Calculated properties

Crystal; Symmetry; Case; Theory; Remark; Result; experiment
TaW2Mo3; Pm, monoclinic; -; PET-MAD-S 1.6 (machine-learned potential); -; mean atomic volume 16.2 Å3/atom; -
NaCl-type HoSb; -; -; LDA; -; net spin moment 1.98 μB/atom; -
cubic SrRuO3; Pm-3m; at 7.5 GPa; GGA-PBE; doubtful; net spin moment 0.25 μB/atom; SrRuO3 (orthorhombic) at ambient pressure: saturation moment per atom = 0.28 μB (low temperature)
CSi3; P-4m2, tetragonal; -; rSCAN; -; density of states within about 0.2 eV of the Fermi energy 0.073 states/eV per atom; -
Ba10InAl10Pb; Pmm2, orthorhombic; -; GGA-PBEsol; -; mean atomic volume 31.3 Å3/atom; -
Mn3SeTe2; Imm2, orthorhombic; -; GGA-PBEsol; -; "ρ 4.890 g/cm3; mean nearest-neighbour distance 2.576 Å; lattice parameter a 4.298 Å; lattice constant b 12.94 Å; c lattice constant 6.093 Å; avg. NN distance at the Mn site (4 neighbors) 2.640 Å"; -
Ti3MoCo2; Fmm2, orthorhombic; uniaxially strained by +3% along [100]; GGA-PBE; -; mean atomic volume 14.6 Å3/atom; -
HfZr2C3; I4/mmm, tetragonal; lattice fixed to that of HfTa2C3; GGA-PBE; -; "density of states within about 0.2 eV of the Fermi energy 0.135 states/eV per atom; polarization-averaged intraband plasma energy 3.159 eV; in-plane Drude plasma frequency 3.136 eV; free-carrier plasma energy in the c direction 3.206 eV; directionally averaged resistivity–mean free path product 31.70 10⁻¹⁶ Ω m²; resistivity–mean free path product in the basal plane 31.91 10⁻¹⁶ Ω m²"; -
Sr2HfPbO6; Amm2, orthorhombic; -; GGA-PBE; -; directional harmonic mean hole mass ⟨1/m_h*⟩⁻¹ 1.914 m0; -
A-type Lu2O3; P-3m1; -; r²SCAN; doubtful: it includes the strain energy of another functional's geometry; formation energy per atom -3.81 eV atom⁻¹; Lu2O3 (C-type cubic (bixbyite), Ia-3): formation enthalpy = -1880 kJ/mol (298 K)
CrB-type HfPt; -; -; r²SCAN; -; calculated bandgap energy 0.00 eV; -
AlRhCu2; P2/m, monoclinic; lattice fixed to that of AlAgCu2; GGA-PBE; -; "density of states within about 0.2 eV of the Fermi energy 0.493 states/eV per atom; Fermi velocity averaged over the Fermi surface 4.557 10⁵ m/s"; -
NaLi7O4; Cm, monoclinic; -; LAK; -; electron effective mass 0.73 m0; -
WC-type VC; -; (0001)-plane biaxial strain: -2%; MACE-MPA-0 (machine-learned potential); -; mean atomic volume 9.2 Å3/atom; unstrained VC (Fm-3m): volume = 9.14 Å³/atom (diffraction)
BN; P6_3/mmc, hexagonal; -; GW (G0W0@PBE); -; calculated bandgap energy 5.26 eV; band gap = 6.4 eV (hexagonal, approximate)
NbW2Mo; P2/m, monoclinic; -; AM05; -; mean atomic volume 15.9 Å3/atom; -